Computed values

- zirconium trichloride (space group P6₃/mcm): r²SCAN cell volume per atom 28.4 Å³ per atom [experiment: ZrCl3 (C2/m): volume 40.84 Å³/atom (diffraction)]